DFT results

According to PBE, PtPd5Si3 (platinum palladium silicide) [No. 38] (+1.5% uniaxial strain along [001]) has a density of states within about 0.2 eV of the Fermi energy of 0.206 states/eV per atom, an energy difference ΔE with respect to the unstrained lattice of 0.846 meV/atom and a uniaxial tensile stress (negative in compression) of 1.266 GPa.
At the r²SCAN level, PtPb4C4Sn [No. 156] shows an atomic volume of 19.6 Å^3/atom.
According to PW91, NbHfO4 [Cmmm] (at 8 GPa) has a density of states within about 0.2 eV of the Fermi energy of 0.499 states/eV per atom.
At the WC level, indium nitride [No. 216] (+3% biaxial strain in the (111) plane) shows an atomic volume of 16.5 Å^3/atom. Experiment gives unstrained InN (P63mc) a volume of 15.39 Å³/atom (diffraction).
According to MACE-MPA-0 (machine-learned potential), SnZn2SiO6 [No. 146] has a stiffness matrix element C11 of 288.0 GPa, a stiffness matrix element C12 of 123.9 GPa, a stiffness matrix element C13 of 51.82 GPa, a stiffness matrix element C33 of 187.1 GPa and a stiffness matrix element C44 of 4.74 GPa.
At the TPSS level, ScB7N8 [Pmm2] shows a density of states within about 0.4 eV of the Fermi energy of 0.091 states/eV per atom.
At the PBEsol level, Al2GaB2N5 [No. 8] (+2% uniaxial strain along [001]) shows a theoretical direct gap Eg,dir of 3.003 eV.
At the SCAN level, SnSi3C2Ge2 [No. 25] shows a formation enthalpy of 0.30 eV atom⁻¹.
At the r²SCAN level, triiron silicide [No. 225] (on the lattice of Fe3Ga) shows a theoretical electronic band gap of 0.00 eV. In the lab, unstrained Fe3Si (Fm-3m) shows a band gap of 0 eV (metallic, no gap).
At the PBEsol level, Pt2Pd2GeSi3 [Pm] (-2.25% uniaxial strain along [010]) shows a longest Pt–X distance (X = first-shell neighbor) of 2.961 Å and a mean lateral strain ε_lat of 0.944 %.
At the r²SCAN level, ScAu2 intermetallic [No. 227] shows a density of states within about 0.2 eV of the Fermi energy of 1.139 states/eV per atom.
At the r²SCAN level, InAgO (indium silver oxide) [No. 111] shows an atomic volume of 20.1 Å^3/atom.